DFT results

PdBi3 (Im-3, #204); r2SCAN meta-GGA; density 10.09 g/cm³; energy above competing phases 26 meV/atom; cohesive energy 2.87 eV/atom; states at Fermi level 0.50 per eV per atom
Ba20Ca20Mg18Al3P39 (Cm, #8); LAK; density 3.27 g/cm³; energy above competing phases 29 meV/atom
LiGeO2F (Pnma, #62); r2SCAN+rVV10; computed least direct gap 3.09 eV
β-zirconium(IV) molybdate; derived from HSE06, and from the study of self-trapping (r2SCAN, with the carrier's self-interaction removed), with any spin-orbit correction; computed band gap, with any spin-orbit shift, less the depth of the self-trapped hole's level 2.77 eV
CuMgWMoO8 (P-1, #2); r2SCAN meta-GGA; magnetic moment 0.00 μB/atom
Nb2AuC (R-3m, #166); r2SCAN meta-GGA; density 10.92 g/cm³; cohesive energy 6.43 eV/atom; states at Fermi level 0.481 per eV per atom
La3Mg2Si3 (P6_3/mcm, #193); r2SCAN+rVV10; density 4.38 g/cm³; energy above competing phases 167 meV/atom; cohesive energy 4.36 eV/atom; states at Fermi level 0.38 per eV per atom
Ba3Y2Zr2Si16N28 (P3m1, #156); r2SCAN meta-GGA; magnetic moment 0.00 μB/atom
NbNi2Cu (I4/mmm), (112) surface, slab: large; r2SCAN meta-GGA; adsorption energy of H by r2SCAN -0.95 eV; adsorption energy of N by r2SCAN -1.48 eV; adsorption energy of H less that of N by r2SCAN 0.54 eV
β-dialuminum tritelluride (P2_1/c, #14); HSE06 hybrid DFT; computed least direct gap 2.54 eV [measured: Al2Te3 (hexagonal, P63mc): band gap 2.2 eV]
ordered In0.5Ga0.5As (Pmn2_1, #31), (110) slab; r2SCAN+rVV10; surface energy 0.62 J/m2
Y2HgMn4Te4O24 (P2_1/m, #11); r2SCAN+U; formation energy -1.77 eV/atom
Cs3AsS4 (Pnma), (010) surface; r2SCAN+rVV10; ionization potential 3.98 eV
SrY3Si4 (Pmmn, #59), no spin; r2SCAN meta-GGA; density 4.20 g/cm³; cohesive energy 4.89 eV/atom; states at Fermi level 0.45 per eV per atom
Lu2TiO5 (Pnma, #62); HSE06 hybrid DFT; computed least direct gap 5.35 eV; density 7.72 g/cm³; energy above competing phases -9 meV/atom
MgGa2Te4 (R-3m, #166); HSE06+D3; magnetic moment 0.00 μB/atom
Cs2KGdH6 (Fm-3m, #225); an estimate of Ce³⁺'s light (r2SCAN+U ΔSCF and a learned potential's force constants); estimated Stokes shift of Ce³⁺ 0.23 eV; estimated width of each of Ce³⁺'s two emission bands at 300 K 311 meV
Mg4As2Se (Fd-3m, #227), (100) slab; r2SCAN meta-GGA; surface energy 0.70 J/m2
lead tungsten oxide (PbWO4) (P2_13, #198); r2SCAN meta-GGA; density 7.49 g/cm³; energy above competing phases 33 meV/atom; cohesive energy 5.74 eV/atom [measured: PbWO4 (tetragonal, I41/a): density 8.28 g/cm³]
β-TaON (P21/c); HSE06 hybrid DFT; computed least direct gap 3.37 eV [measured: smallest direct gap 2.67 eV (powder, optical)]
CsInSe2 (R-3m), no spin; r2SCAN+rVV10; volume 30.1 Å³/atom
wurtzite indium monoarsenide; r2SCAN meta-GGA; volume 28.5 Å³/atom [measured: InAs (F-43m): volume 27.79 Å³/atom (diffraction)]
indium titanate (In2TiO5) (Cmcm, #63), (110) slab; r2SCAN meta-GGA; ionization potential 6.57 eV
Mg2CdS3 (I4/mmm); a hybrid's calculation of manganese's light (HSE06 ΔSCF on r2SCAN+U's structure, scaled to measurement); energy of Mn²⁺'s emission 1.86 eV
Ir2Al (P2/m, #10); r2SCAN meta-GGA; shear modulus 141 GPa; Young's modulus 363 GPa
Zr3ZnO (Cmcm, #63), (001) slab; r2SCAN meta-GGA; surface energy 1.93 J/m2
Bi2IrO6 (P4_2/mnm, #136); r2SCAN meta-GGA; volume 14.1 Å³/atom
johachidolite CaAlB3O7; DD-r2SCANH; excess of the least direct gap over the band gap by DD-r2SCANH 0.00 eV
AgMgGe22O46 (P2/m, #10); r2SCANh (remark: the magnetic order is undecided); largest atomic moment 0.52 μB; magnetisation 0.02 T
Ti4PtAuC3 (P2_1/m, #11), (001) slab; r2SCAN meta-GGA; work function 4.07 eV
Ag2GaO3 (C2/m), (30-1) surface; r2SCAN meta-GGA; surface energy 0.66 J/m2
δ-AuSn; RPBE; adsorption energy of H by RPBE 0.33 eV; adsorption energy of S by RPBE -0.10 eV; adsorption energy of H less that of S by RPBE 0.43 eV